Calculated properties

Ga2Se2Te in I41md was studied in DFT-HSE06, where its computed band gap equals 2.52 eV.
Within DFT-r2SCAN, Au2HgIn2Sn in R3m is found to have an energy of formation of -0.18 eV per atom.
Experimentally, TiO2 (C2/m) has a band gap of 3.0 eV (TiO2 (B), n-type). Within DFT-HSE06, titanium dioxide-B is found to have a computed band gap of 4.38 eV.
ordered MgSn0.5Ge0.5P2 in I-4 was studied in Boltzmann equation in r²SCAN, where its share of the lattice thermal conductivity that is tunnelling between modes at 300 K by the Boltzmann equation in r2SCAN equals 1.00 %, its ratio of the best direction's lattice thermal conductivity to the worst's at 300 K by the Boltzmann equation in r2SCAN equals 1.09, its lattice thermal conductivity in its worst direction at 300 K by the Boltzmann equation in r2SCAN equals 17.55 W/(m K), its mean width of the phonons, as a share of their frequency, at 300 K by the Boltzmann equation in r2SCAN equals 0.70 % and its mean lattice thermal conductivity at 300 K by the Boltzmann equation in r2SCAN equals 18.10 W/(m K).
RbAu3Se2 in P-3m1 was studied in rev-vdW-DF2, where its net moment equals 0.00 μB per atom.
CuKS3Zr in Cmcm was studied in DFT-HSE06, where its lattice thermal conductivity along a at 300 K by the Boltzmann equation in HSE06 equals 3.50 W/(m K), its lattice thermal conductivity along b at 300 K by the Boltzmann equation in HSE06 equals 0.70 W/(m K), its lattice thermal conductivity along c at 300 K by the Boltzmann equation in HSE06 equals 2.39 W/(m K), its free path beyond which half of the heat is carried at 300 K by the Boltzmann equation in HSE06 equals 9.6 nm, its mean lattice thermal conductivity with one isotope of each element at 300 K by the Boltzmann equation in HSE06 equals 2.21 W/(m K) and its share of the heat-carrying phonons' scattering that is by four-phonon collisions at 300 K by the Boltzmann equation in HSE06 equals 19.0 %.
ordered In0.5GaAl0.5O3 in C2/c was studied in MPB, on r²SCAN with the gap of HSE06, where its least pitch of two waveguides at 450 nm equals 976 nm.
Within DFT-HSE06, BiErO3 in Pnma is found to have a density of 9.62 g/cm³ and an energy above competing phases of 52 meV/atom.
Within DFT-HSE06, AlPSeZn in R3m is found to have a net moment of 0.00 μB per atom.
Cd2InLiSe4 in Pmn21 was studied in TASK, where its computed excess of the least direct gap over the band gap in TASK equals 0.00 eV.
Be2CuGaSe4 in I-4 (temperature: 300) was studied in DFT-r2SCAN, where its lattice thermal conductivity in its best direction at 300 K by the Boltzmann equation in r2SCAN equals 14.62 W/(m K), its mean lattice thermal conductivity with one isotope of each element at 300 K by the Boltzmann equation in r2SCAN equals 14.92 W/(m K), its share of the heat-carrying phonons' scattering that is by four-phonon collisions at 300 K by the Boltzmann equation in r2SCAN equals 7.9 %, its free path beyond which half of the heat is carried at 300 K by the Boltzmann equation in r2SCAN equals 254.3 nm, its lattice thermal conductivity along a at 300 K by the Boltzmann equation in r2SCAN equals 14.62 W/(m K) and its lattice thermal conductivity along b at 300 K by the Boltzmann equation in r2SCAN equals 14.62 W/(m K).
Within DFT-r2SCAN, Nb2C in Pbcn is found to have a bulk modulus of 248 GPa.
Within r²SCAN, with independent particles, MnSiV6 in Pm-3 is found to have a film's extinction coefficient k at 248 nm of 3.10 and a film's refractive index n at 248 nm of 1.79.
Within r²SCAN+U+rVV10, 2H-CuAlO2 in P63/mmc is found to have a net moment of 0.00 μB per atom.
KLuTe3Zn in Cmcm was studied in DFT-HSE06, where its computed band gap equals 2.11 eV.
Al2GeN4Zn in Pmn21 (bands: hse06, direction: fastest, kelvin: 300, field: 100, length: 50) was studied in ensemble Monte Carlo (on r²SCAN's valleys corrected by HSE06), where its mean velocity of electrons over their first 50 nm at 100 kV/cm equals 1.80 10⁷ cm/s and its electron mobility along the field by Monte Carlo equals 1000 cm²/(V s).
Within r²SCAN+rVV10, potassium scandium tungstate (KScW2O8) in P-3m1 is found to have a net moment of 0.00 μB per atom.
Within DFT-r2SCAN, a (1 1 0) slab of Ni2Rh in Immm is found to have a work function of 4.94 eV.
In the lab, BiOBr (P4/nmm) shows a band gap of 2.6 eV (approximate value). Within rev-vdW-DF2, tetragonal bismuth oxybromide is found to have a computed band gap of 2.13 eV.
Within r²SCAN+rVV10, Cu3TaTe2Se2 in Cmm2 is found to have a net moment of 0.00 μB per atom.
Cu3K3P2 in R-3m was studied in DFT-r2SCAN, where its energy of formation equals -0.42 eV per atom.
Measurements on Al4Mg2O18Si5 (cordierite) find a bulk modulus of 117 GPa (ceramic, derived from measured Young's and shear moduli, 97% dense, resonance). Within DFT-r2SCAN, cordierite (Al4Mg2O18Si5) is found to have a bulk modulus of 133 GPa.
Mo6RuTi in P4/mmm was studied in DFT-r2SCAN (remark: the magnetic order is undecided), where its net moment equals 0.14 μB per atom.
Within DFT-HSE06, MgGeTeO6 in P-31c is found to have a computed least direct gap of 4.88 eV.
SrNb6O16 in Amm2 was studied in G₀W₀@r²SCAN, with spin-orbit coupling where it matters, at 300 K, where its density-of-states mass of the electrons by G0W0 equals 1.11 mₑ.
Within DFT-r2SCAN, MgSi23 in Pm-3n is found to have a depth of absorption at 30.4 nm by TDDFT of 367.1 nm, a depth of absorption at 58.4 nm by TDDFT of 73.8 nm, a reflectance at 30.4 nm by TDDFT of 0.13 %, a reflectance at 58.4 nm by TDDFT of 3.8 % and a depth of absorption at 30.4 nm over that at 58.4 nm of 5.0.
When FeMnO4Si (Pnma) is measured, the density is 4.249 g/cm³ (olivine, 298 K, X-ray diffraction). FeMnO4Si in Pnma was studied in r²SCAN+U, where its density equals 4.23 g/cm³ and its energy above competing phases equals -5 meV/atom.
Within the Boltzmann equation for a metal (r²SCAN, scaled by Ziman's formula, with PBEsol's spin-orbit correction), HfN4Y4 in I4/m is found to have a phonon-limited resistivity at 77 K by Ziman's formula of 4.18 μΩ cm.
Within r²SCAN+rVV10, Cs2Zn3SnP4 in Cm is found to have a Debye mean of the sound speeds of 2.77 km/s, a highest sound speed in any direction of 4.88 km/s, a lowest sound speed in any direction of 2.04 km/s, an acoustic impedance of a polycrystal of 20.3 MRayl and a least lattice thermal conductivity at 300 K by Cahill's model of 0.58 W/(m K).
In the lab, GeTe (distorted rock salt, R3m) shows a band gap of 0.6 eV. Within DFT-HSE06, germanium telluride (GeTe) in Pnma is found to have a computed band gap of 0.64 eV.
Within DFT-r2SCAN, SrSeO4 in Pbcn is found to have a net moment of 0.00 μB per atom.
Within DFT-r2SCAN, a (1 1 8) slab of BaBi2Cd in I4/mmm is found to have a work function of 3.44 eV.